Calculated properties

crystal; symmetry; system; theory; remark; computed energy band gap [eV]; experiment
hexagonal WGe; P6̄m2; -; RPBE; -; 0.00; -
h-boron nitride; -; +1.5% uniaxial strain along [1-100]; HSE; -; 4.73; unstrained BN (hexagonal, P63/mmc): band gap 6.4 eV (approximate)
hexagonal indium monophosphide (InP); P6₃/mmc; -; AM05; -; 0.00; InP (zinc-blende, F-43m): band gap 1.29 eV
rhombohedral Ga₂InN₃; R3; +1.6% uniaxial strain along [0001]; mBJ; -; 1.85; -
tetragonal ordered Zr₀.₅Hf₀.₅O₂; P4̄m2; -2% biaxial strain in the (001) plane; HSE06@PBE; -; 6.33; -
trigonal HfZrTiN₃; P3m1; -3% biaxial strain in the (0001) plane; WC; -; 0.00; -
orthorhombic zirconium(IV) silicate (ZrSiO₄); Cmmm; -; HSE; -; 3.03; ZrSiO4 (phase not stated): band gap 6.5 eV
tetragonal V₄Zn₅; I4/mmm; +1.6% biaxial strain in the (001) plane; LDA; -; 0.00; -
tetragonal Sr₂ZrTiO₆; P4/mmm; -; HSE; -; 3.82; -
Hf2WMo3N6; P3m1; -2.25% biaxial strain in the (0001) plane, other dimensions held; SCAN; -; 0.00; -
monoclinic ordered Hf₀.₅Ti₀.₅S₂; P2/m; -; PBE+D3(BJ); doubtful: the gap is so narrow that the bands may be crossed or inverted; 0.09; -
AgCrSe2; R3m; -; PBE0; -; 1.56; band gap 0.5 eV (ordered layered phase, single crystal, optical conductivity from reflectivity)
cubic caesium chloride (CsCl); Pm3̄m; -; GW (G0W0@LDA); -; 7.79; band gap 8.3 eV
orthorhombic Sb₂WSe₆; Aea2; -; GGA-PBEsol; -; 0.00; -
anatase-type zirconium(IV) oxide; -; -; GGA-PBE; -; 3.98; ZrO2 (phase not stated): band gap 5.8 eV
rhombohedral Ga₃LuO₆; R3; -; PBE0@PBE; -; 5.11; -
tetragonal BaCaZr₂O₆; P4/mmm; at 10 GPa; HSE06@PBE; -; 5.20; -
cubic ordered Nb₀.₇₅Ta₀.₂₅N; Pm3̄m; -; GGA-PBE; -; 0.00; -
tetragonal CsRbSnBr₂Cl₄; I4̄m2; -; GLLB-SC; -; 3.98; -
tetragonal cadmium indium selenide (CdIn₂Se₄); I4̄2m; at 4.5 GPa; PBE+D3(BJ); -; 0.70; CdIn2Se4 (α, P-42m) at ambient pressure: band gap 1.48 eV (indirect, optical absorption)
orthorhombic Sr₂CdWO₆; Pmmn; -; r²SCAN; -; 3.40; -
trigonal SnWS₃Se; P3m1; -1% biaxial strain in the (0001) plane; r2SCAN+D3(BJ); doubtful: the gap is so narrow that the bands may be crossed or inverted; 0.05; -
orthorhombic LuScAl₂O₆; Imm2; on the lattice of LaScAl2O6; HSE; -; 5.36; -
tetragonal LiCuCl₂; P4/mmm; -; HSE; -; 3.44; -